Simulation summary

intermetallic NiAg8 (I4/mmm), +2.25% shear strain between [001] and [100] by EAM (force field) -> energy relative to the unstrained cell 1.388 meV/atom, shear stress 1.193 GPa
Ca2Pt4AgSb3 (calcium platinum silver antimonide) (P-4m2) by PBEsol -> volume 21.5 Å³/atom
intermetallic CrTl (Fd-3m) by HISS -> lowest optical phonon at the zone centre (negative if imaginary) 79.22 cm⁻¹
Ba2Si3O8 (P21), -0.75% biaxial strain in the (001) plane by PBEsol -> lowest optical phonon at the zone centre (negative if imaginary) 52.77 cm⁻¹, mean electronic relative permittivity 2.890, long-wavelength refractive index (mean over directions) 1.700 [observed: unstrained Ba2Si3O8 (P21/c): refractive index 1.62 (powder, at 589 nm, least principal value, immersion)]
CuZn2AlTe4 (Aem2) by PBEsol -> volume 27.4 Å³/atom
NaLaTi2O6 (sodium lanthanum titanium oxide) (P4/mmm) by revTPSS -> calculated smallest direct gap 2.281 eV
SC16 GaAs by r²SCAN -> shear modulus (Hill average) 50.35 GPa, Young's modulus (Hill average) 121.0 GPa, elastic constant C11 134.6 GPa, elastic constant C12 34.03 GPa, elastic constant C44 50.38 GPa, Poisson's ratio (Hill average) 0.202 [observed: GaAs (F-43m): shear modulus 47 GPa (polycrystal, 298 K), Young's modulus 123 GPa, Poisson's ratio 0.24]
Sn4CGe3 (P3m1) by r2SCAN-L (remark: doubtful) -> density of states within about 0.2 eV of the Fermi level 0.253 states/eV per atom
KNaAl2Ge2 (potassium sodium aluminum germanide) (P4mm), at 8 GPa by PBEsol -> lowest optical phonon at the zone centre (negative if imaginary) 79.39 cm⁻¹
HfNb2N (P4/nmm) by HSE06 -> elastic constant C44 51.40 GPa, Poisson's ratio (Hill average) 0.355, longitudinal speed of sound in a polycrystal 5.376 km/s, transverse speed of sound in a polycrystal 2.549 km/s, elastic Debye temperature 346.0 K
K2CdTiO4 (potassium cadmium titanium oxide) (I-4) by r²SCAN -> electron effective mass 0.69 m_e
intermetallic Zr5Ni2Rh (P-4m2) by r²SCAN -> density of states within about 0.2 eV of the Fermi level 0.845 states/eV per atom
USSe (Pnma), +1.5% uniaxial strain along [100], other dimensions held by PBEsol -> density of states within about 0.4 eV of the Fermi level 1.948 states/eV per atom, spin polarisation near the Fermi level 92.83 %, largest spin moment on one atom 1.811 μB, energy relative to the unstrained cell 2.345 meV/atom, uniaxial stress, positive in tension 2.141 GPa
Ag3Cu3Sn2 (Pmmm) by PET-OMat-S (machine-learned potential) -> shear modulus (Hill average) 19.25 GPa, Young's modulus (Hill average) 53.75 GPa, Poisson's ratio (Hill average) 0.396, longitudinal speed of sound in a polycrystal 3.494 km/s, transverse speed of sound in a polycrystal 1.451 km/s, elastic Debye temperature 189.8 K
C7H3ClN2O2 (P-1), at 4.5 GPa by r2SCAN+D3(BJ) -> calculated band gap 2.57 eV
intermetallic Ru3Al4 (R-3m) by r²SCAN -> density of states within about 0.2 eV of the Fermi level 0.411 states/eV per atom
PtNi4 (I4/mmm), no spin by HSE06 -> density of states within about 0.4 eV of the Fermi level 1.042 states/eV per atom, energy relative to the ferromagnetic start 370.4 meV per Ni atom
intermetallic Ti3W2 (R-3m) by r²SCAN -> density 10.34 g/cm³, mean distance to the nearest neighbour 2.663 Å, lattice constant a 4.519 Å, lattice constant c 13.93 Å, mean distance from the W site to its 8 nearest neighbours 2.730 Å
Rb2PbSb2 (rubidium lead antimonide) (Ibam) by PBEsol -> volume 43.7 Å³/atom
ScCr2AlO6 (scandium chromium aluminum oxide) (R3), +0.8% uniaxial strain along [0001] by HSE06 -> largest spin moment on one atom 2.617 μB
GeHfO3 (P4mm) by HSE06+BSE -> reflectance at 589 nm 18.58 %, refractive index at 589 nm 2.515
Ca2W2N5 (calcium tungsten nitride) (C2/m) by PET-OMAD-S (machine-learned potential) -> volume 14.4 Å³/atom
Ga7As6Sb (R3m), +3% biaxial strain in the (0001) plane, other dimensions held by PBEsol -> energy relative to the unstrained cell 19.16 meV/atom, mean in-plane stress, positive in tension 4.195 GPa
C22H8S6 (P-1) by HISS -> calculated smallest direct gap 1.428 eV